Simulation summary

With rev-vdW-DF2, we obtain for TaTeSe [P63mc, no. 186] a mean atomic volume of 24.6 Å³ per atom.

Calculations on KAuTe [P63/mmc] with PBE+D3 yield a formation energy from the elements of -0.63 eV atom⁻¹.

Calculations on NaScIn2F6 [Fm-3m, no. 225] with HSE06 hybrid DFT yield a theoretical minimum direct energy gap of 4.26 eV.

Calculations on cesium hexafluoroantimonate (CsSbF6) [P3m1, no. 156] with PBE0 yield a net magnetic moment μ of 0.00 μ_B/atom.

Calculations on YbMg2Bi2 [P-3m1, no. 164] with r²SCAN+rVV10 yield a formation energy from the elements of -0.65 eV atom⁻¹.

With r²SCAN+rVV10, we obtain for CsHSO4 [P21] a formation energy from the elements of -1.72 eV atom⁻¹. Experimentally, CsHSO4 (orthorhombic) has a formation enthalpy of -1145 kJ/mol (298 K).

Calculations on CuFeCl4 [C2/c, no. 15] (element: Cu) with PBEsol+U+V (U and V by linear response) yield an Eg (PBEsol+U+V) of 0.57 eV.

Calculations on LiNi2AlO4 [Cmmm] with r²SCAN+U yield a mean atomic volume of 8.7 Å³ per atom.

With r²SCAN+rVV10, we obtain for La3Ag3As4 [R-3m] a ρ_calc of 7.13 g/cc, a signed distance to the hull of all other phases (positive above) of 37 meV/atom and a cohesion energy of 4.53 eV atom⁻¹.

Calculations on Al3O4F [R-3, no. 148] with r²SCAN+rVV10 yield a ρ_calc of 3.82 g/cc, a signed distance to the hull of all other phases (positive above) of 27 meV/atom and a cohesion energy of 6.37 eV atom⁻¹.

Calculations on MgV2O3 [P63/mmc] with r²SCAN+U yield a mean atomic volume of 9.8 Å³ per atom.

With HSE06 hybrid DFT, we obtain for RbTlO2 [I-42d, no. 122] a theoretical energy gap of 1.70 eV.

Calculations on aluminum phosphate (AlPO4) [C2/m, no. 12] (no spin) with r2SCAN meta-GGA yield a mean atomic volume of 23.8 Å³ per atom. In the lab, AlPO4 (P3121) shows a volume of 12.89 Å³/atom (diffraction).

With DFT (PBE), we obtain for Ta3WMo2N2 [P4mm, no. 99] a mean atomic volume of 13.6 Å³ per atom.

Calculations on TlTmTe2 [R-3m, no. 166] with r²SCAN+rVV10 yield a formation energy from the elements of -1.21 eV atom⁻¹.

Calculations on MnHfF6 [R-3] with r2SCAN meta-GGA yield a formation energy from the elements of -3.63 eV atom⁻¹.